Simulation summary

1. triclinic CuO$_6$V$_2$: r2SCAN+D3(BJ) highest spin magnetic moment among all atomic sites 0.640 μ_B; vs experiment: CuO6V2 (triclinic, P-1): ordered moment 0.7 μB (for Cu, 0 K, powder neutron diffraction with NMR extrapolation)
2. GeN$_8$Si$_5$ [I-4], neutral N-site vacancy (next to 3 Si), 28 atoms/cell: DFT-PBEsol highest spin magnetic moment among all atomic sites 0.166 μ_B
3. MnSe$_5$Zn$_4$ [R3m]: DFT-r2SCAN highest spin magnetic moment among all atomic sites 4.323 μ_B
4. Cl$_8$K$_4$MnNa$_2$ [I4/mmm]: DFT-r2SCAN highest spin magnetic moment among all atomic sites 4.472 μ_B, mixing energy relative to Na$_6$MnCl$_8$ and K$_6$MnCl$_8$ in the Fm-3m structure 33.38 meV atom⁻¹
5. BiCo$_4$Sb$_3$Zr$_4$ [P-43m], neutral Zr antisite on the Co site, 24 atoms/cell: DFT-PBE highest spin magnetic moment among all atomic sites 1.163 μ_B
6. CdMgSTe [P3m1], Cu dopant on a Mg site, (0001) biaxial strain ε$_∥$ = +1% (ordered-cell indexing), 1 of 9 sublattice sites: MS2 highest spin magnetic moment among all atomic sites 0.282 μ_B
7. Sr [Fm-3m], La substituting for Sr, 6.25% La: DFT-PBEsol highest spin magnetic moment among all atomic sites 0.233 μ_B
8. Cl$_3$HRb$_4$ [P4/mmm], Se dopant on a Cl site (site 1 of 2), 1 out of 12: DFT-PBEsol (remark: doubtful) highest spin magnetic moment among all atomic sites 0.214 μ_B
9. 2H-Se$_2$W, Bi dopant on a W site, 1 out of 8: DFT-HSE06 highest spin magnetic moment among all atomic sites 0.262 μ_B
10. tolbachite (Cl$_2$Cu) [C2/m], sheet, number of layers: 3: r2SCAN+D3(BJ) highest spin magnetic moment among all atomic sites 0.578 μ_B
11. MnBi2Se2Te2 [P1]: DFT (LDA) highest spin magnetic moment among all atomic sites 4.519 μ_B
12. F$_6$FeLi$_3$ [P-31m]: PBE+U highest spin magnetic moment among all atomic sites 4.274 μ_B